With optB88-vdW, we obtain for ZrNbN2 (P-6m2) (+1% biaxial strain in the (0001) plane) a N(E) within ~0.2 eV of EF of 0.426 states/eV per atom, a mean Fermi speed of 3.990 10⁵ m/s, a total energy per atom referenced to zero strain of 4.396 meV/atom and an average in-plane stress (tensile positive) of 5.764 GPa.
With revPBE+D3(BJ), we obtain for trigonal BaBi2Mg2 (P-3m1) (uniaxial [0001] strain of +2.4%) a total energy per atom referenced to zero strain of 3.947 meV/atom and a uniaxial stress σ (positive in tension) of 1.671 GPa.
With mBJ, we obtain for rhombohedral AlBi2O6Sc (R-3) (remark: doubtful) a direction-averaged hole mass mh (harmonic mean) of 1.628 m₀.
With GW (G₀W₀@PBE), we obtain for trigonal ordered GaSe0.75S0.25 (P3m1) a calculated smallest direct gap of 1.863 eV.
Calculations on monoclinic ordered Hf0.5Ti0.5I4 (P2) (uniaxial [010] strain of -1%) with PBE+D3(BJ) yield a longest I–neighbour distance in the first coordination sphere of 2.981 Å and an average Poisson strain of 0.204 %.
Calculations on tetragonal F6MnNaV (P42nm) with DFT-r2SCAN yield a mean atomic volume of 12.7 Å³/atom.
With DFT-r2SCAN, we obtain for tetragonal Hf2KLaS6 (P4/mmm) a direction-averaged hole mass mh (harmonic mean) of 0.720 m₀.
Calculations on TiTaSi4 (F222) (-1.6% uniaxial strain along [100]) with DFT-PBE yield a cell length a of 4.740 Å, a b-axis lattice constant of 8.352 Å, a unit-cell parameter c of 8.651 Å, a density ρ of 6.616 g/cm^3, a mean NN distance of 2.545 Å and a shortest Ta nearest-neighbour distance of 2.594 Å.
With DFT-HSE06, we obtain for tetragonal As2GaIn3P2 (P-4m2) a calculated bandgap energy of 0.75 eV.
With DFT-PBEsol, we obtain for trigonal ordered Sn0.25Si0.25Ge0.5 (P3m1) a cell length a of 4.101 Å, a unit-cell parameter c of 20.36 Å, a density ρ of 4.906 g/cm^3, a mean NN distance of 2.476 Å, a shortest Sn nearest-neighbour distance of 2.572 Å and a longest Sn–neighbour distance in the first coordination sphere of 2.651 Å.
Calculations on rhombohedral Al2Cu5Pt (R-3m) with PET-OMAD-S (machine-learned potential) yield a ΔHf of -0.28 eV per atom.
Calculations on orthorhombic ordered W0.2Mo0.8 (Fmmm) (+2% (001) biaxial strain) with DFT-PBE yield a longest W–neighbour distance in the first coordination sphere of 2.800 Å and an out-of-plane strain ε⊥ for the (001) orientation of -1.756 %.
Calculations on W2SSe2Te (P3m1) (P3m1 order with 9% unlike pairs) with HSEsol (remark: doubtful: a label or description may not fit the structure that was computed) yield a calculated bandgap energy of 1.04 eV.
Calculations on Sr3ZrTi2O9 (Cmmm) (-1.5% biaxial strain in the (001) plane) with DFT (LDA) yield a mean atomic volume of 12.0 Å³/atom.
With GW (G₀W₀@LDA), we obtain for 1T-PtS2 (-1.2% (0001) biaxial strain) a calculated smallest direct gap of 1.204 eV.
Calculations on CdHgCl4 (P-4m2) with HSE06@PBE yield a calculated bandgap energy of 3.20 eV.
With DFT-PBEsol, we obtain for orthorhombic ordered ZrSe0.5S0.5 (Imm2) a ΔHf of -1.61 eV per atom.
With DFT-PBE, we obtain for tetragonal CuFPSn (P4/mmm) a Debye temperature (elastic) of 318.9 K.
Calculations on trigonal Mo2S8VW (P3m1) (+3% (0001) biaxial strain) with DFT-PBE yield a N(E) within ~0.4 eV of EF of 0.157 states/eV per atom, a spin polarisation of the electronic states near the Fermi level of -28.00 % and a maximum atom-resolved spin moment of 0.698 μB.
Calculations on orthorhombic GeO4W (Pnna) (-1% (010) biaxial strain) with DFT-r2SCAN yield a mean atomic volume of 13.0 Å³/atom.
Calculations on tetragonal GaIn2P3 (I-4m2) with DFT-PBEsol (remark: without LO-TO splitting) yield an ω_max(Γ) of 342 1/cm.
Calculations on monoclinic InO6Sr2Ta (C2/m) with DFT-PBE yield an energy per atom referenced to the P4/mmm structure of -89.72 meV/atom.
Calculations on monoclinic GeO4Ti (P21/c) (uniaxial [100] strain of -4.5%) with PET-MAD-S 1.6+D3(BJ) (machine-learned potential) yield a total energy per atom referenced to zero strain of 15.82 meV/atom and a uniaxial stress σ (positive in tension) of -11.33 GPa.
With HSE06@PBE, we obtain for Cs2SeBr6 (Fm-3m) a calculated smallest direct gap of 2.861 eV.
Calculations on hexagonal As7Co9Mg5 (P-6) with DFT-PBEsol yield a ΔHf of -0.37 eV per atom.
Calculations on wurtzite GaP (P63mc) with GW (G₀W₀@PBE) yield a calculated smallest direct gap of 2.133 eV. Experimentally, GaP (P63mc) has a band gap of 2.19 eV (nanostructure, film, 10 K, photoluminescence excitation).
With PBE+SOC, we obtain for trigonal AuIn2 (P-3m1) a N(E) within ~0.2 eV of EF of 0.351 states/eV per atom and a mean Fermi speed of 11.03 10⁵ m/s.
Calculations on hexagonal CaLiP (P-62m) with DFT-PBEsol (remark: without LO-TO splitting) yield an ω_max(Γ) of 399 1/cm.
Calculations on orthorhombic HfO8Ti2Zr (C222) with HSE03 yield a calculated smallest direct gap of 3.444 eV.
Calculations on tetragonal Ba4Mn5O15Sr (P4/mmm) with DFT-r2SCAN yield a magnetization M of 0.69 μ_B/atom.
With DFT-r2SCAN, we obtain for monoclinic HfN8Si5 (Pm) a calculated smallest direct gap of 3.543 eV.
Calculations on α-quartz O2Si (+1% (0001) biaxial strain) with non-SCC DFTB (tight binding) yield a mean atomic volume of 12.5 Å³/atom. When unstrained O2Si (P3221) is measured, the volume is 12.55 Å³/atom (diffraction).